monoclinic NiCoSeS3 (P21, #4); r2SCAN; formation energy -0.39 eV/atom
tetragonal Si3N4 (I-42m, #121); r2SCAN+rVV10; formation energy -1.16 eV/atom; vs measured: Si3N4 (P63): formation enthalpy = -828 kJ/mol (powder, 298.15 K, fluorine combustion calorimetry)
monoclinic NaHf2O3(BO3) (P21/c, #14); r2SCAN; formation energy -3.22 eV/atom
CuBi (P-3); optB86b-vdW; formation energy 0.07 eV/atom
hexagonal Co2Ru5 (P-6, #174); r2SCAN; formation energy 0.14 eV/atom
monoclinic Zr(HPO4)F2 (P2, #3); r2SCAN; formation energy -2.84 eV/atom
orthorhombic Li6SbN (Cmme, #67); r2SCAN+rVV10; formation energy -0.53 eV/atom
Mg3Be7H20 (P21); r2SCANh; formation energy -0.14 eV/atom
Zn2HfSnN4 (I-4); r2SCAN+rVV10; formation energy -0.62 eV/atom
orthorhombic Mn2WO5 (Immm, #71); r2SCAN+U; formation energy -1.98 eV/atom
chlormanganokalite (K4MnCl6); r2SCAN+U+rVV10; formation energy -2.10 eV/atom
Fr2NiFeO4 (R-3); r2SCAN+U; formation energy -1.41 eV/atom
trigonal Ti2C (P-3m1, #164); r2SCAN; formation energy -0.70 eV/atom
orthorhombic Co9B (Cmcm, #63); r2SCAN; formation energy -0.02 eV/atom
Cd5Mn2Fe8Ga6S28 (P1); r2SCAN; formation energy -0.72 eV/atom
monoclinic Ru3O4 (P2/m, #10); r2SCAN; formation energy -0.95 eV/atom